DFT results

Measurements on unstrained Zn (P63/mmc) find a volume of 15.21 Å³/atom (diffraction). We ran DFT (PBEsol) on hcp Zn (space group P63/mmc) (+1.5% biaxial strain in the (11-20) plane) and found that its average volume per atom is 14 Å³/atom.

As measured, unstrained TiGe2 (Fddd) has a band gap of 0 eV (metallic, no gap). We ran revTPSS on C54 TiGe2 (space group Fddd) (-1.5% biaxial strain in the (001) plane) and found that its calculated bandgap is 0.0 eV.

We ran DFT-LDA on Cd3 S1 Te5 Zn3 (space group Cm, #8) (-1.5% biaxial strain in the (001) plane, other dimensions held) and found that its average electron effective mass is 0.09 m₀.

We ran DFT (PBEsol) on C4 Er1 Sc1 (space group Pmmm, #47) and found that its density of states within about 0.2 eV of the Fermi energy is 0.950 states/eV per atom, its spin polarisation in the vicinity of the Fermi level is -77.87 % and its largest local spin magnetic moment μ_spin is 2.383 Bohr magnetons.

When In1 Mo4 Se8 (space group F-43m, #216) is calculated with PET-OMat-S (machine-learned potential), the longitudinal wave velocity of the polycrystalline aggregate is 4.106 km/s, the polycrystalline shear wave velocity is 2.209 km/s and the Debye characteristic temperature from elastic data is 263.1 K.

When B2 Co1 Fe1 (space group Pmc21, #26) (-3.6% biaxial strain in the (001) plane) is calculated with WC, the net magnetization is 0.3 μB/atom.

We ran DFT (PBE) on Al3 Co1 Ta1 Ti1 (space group Amm2, #38) and found that its calculated bandgap is 0.0 eV.

We ran DFT (PBE) on Mn2 Te3 Zn1 (space group P-3m1, #164) and found that its net magnetization is 0.0 μB/atom.

When InGa2Al2As5 (space group Cm) (-2% biaxial strain in the (001) plane) is calculated with PET-OMAD-S (machine-learned potential), the average volume per atom is 23 Å³/atom.

When Ge2 Sc2 Se5 (space group P-3m1, #164) is calculated with HSEsol, the calculated smallest valence-to-conduction band gap at the same k-point is 1.148 eV.

We ran GFN1-xTB (tight binding) on C5 Si4 Sn1 (space group R3m, #160) (+0.5% biaxial strain in the (0001) plane) and found that its hole effective mass (harmonic mean over directions) is 1.177 m₀, its ΔE vs. the undeformed cell is 0.874 meV per atom and its mean in-plane stress σ∥ (positive = tensile) is 2.392 GPa.

Experiment gives unstrained Si3N4 (P63/m) a volume of 10.42 Å³/atom (diffraction). When β-silicon nitride (-1.5% biaxial strain in the (0001) plane) is calculated with DFT (PBE), the average volume per atom is 10 Å³/atom.

When Al1 C2 Ga1 Ti4 (space group P-6m2, #187) is calculated with revPBE, the calculated bandgap is 0.0 eV.

When Co1 Fe3 Mn1 Ni3 (space group P-4m2, #115) (on the lattice of MnCoPt3Ni3) is calculated with DFT-LDA (remark: doubtful), the density of states within about 0.2 eV of the Fermi energy is 0.907 states/eV per atom, the spin polarisation in the vicinity of the Fermi level is -35.21 % and the largest local spin magnetic moment μ_spin is 3.187 Bohr magnetons.

When Br6 Cs2 Hf1 Zr1 (space group P-3m1, #164) is calculated with RPBE (remark: without LO-TO splitting), the highest-frequency Γ mode without LO–TO splitting is 184 1/cm.

When C1 Ge6 Sn1 (space group P3m1, #156) (+2% uniaxial strain along [0001]) is calculated with DFT (r2SCAN), the density of states within about 0.2 eV of the Fermi energy is 0.047 states/eV per atom, the ΔE vs. the undeformed cell is 4.468 meV per atom and the longitudinal stress in uniaxial tension (+) or compression (−) is 3.471 GPa.